| Compound | Space group | Case | Method | Result | experimental value |
|---|---|---|---|---|---|
| trigonal Si₄CGe₃ | P3m1 | (11-20) slab, film thickness 7.4 Å | DFT (r2SCAN) | calculated smallest direct gap 0.785 eV | - |
| Cs2SbOF5 | I4mm | (100) surface, 12.6 Å film | r2SCAN+D3(BJ) | calculated smallest direct gap 3.833 eV | - |
| SrIn2SnO6 | R-3 | - | HISS+SOC | calculated smallest direct gap 4.884 eV | - |
| HfO2 | Pmn21 | (100) surface, 8.5 Å film | MS1 | calculated smallest direct gap 3.423 eV | bulk HfO2 (monoclinic, P21/c): smallest direct gap 5.61 eV (powder, 300 K, diffuse reflectance) |
| monoclinic NaGaAs | C2/m | (001) slab, film thickness 14.2 Å | HISS | calculated smallest direct gap 1.439 eV | - |
| monoclinic BiSO₃F | P2₁/m | (010) slab, film thickness 14.2 Å | DFT (PBEsol) | calculated smallest direct gap 2.920 eV | - |
| tetragonal ScGeTaO₆ | P4₂nm | (100) slab, film thickness 7.0 Å | GAM | calculated smallest direct gap 2.890 eV | - |
| trigonal RbKZn₂P₂ | P-3m1 | - | HSE12 | calculated smallest direct gap 1.783 eV; hole mass (harmonic mean over directions) 0.242 m_e | - |
| orthorhombic ZrGeSeTe₃ | Cmc2₁ | two-dimensional structure, 2 monolayers | r2SCAN-L | calculated smallest direct gap 1.014 eV | - |
| orthorhombic CsHg₂InSe₄ | I222 | (100) slab, film thickness 13.7 Å | HSE12 | calculated smallest direct gap 2.992 eV | - |
| Sr2In2O5 | C2/m | - | HSEsol | calculated smallest direct gap 3.393 eV | - |
| monoclinic InSb₃S₆ | P2₁/m | two-dimensional structure, layer count 1 | DFT-LDA | calculated smallest direct gap 1.198 eV | - |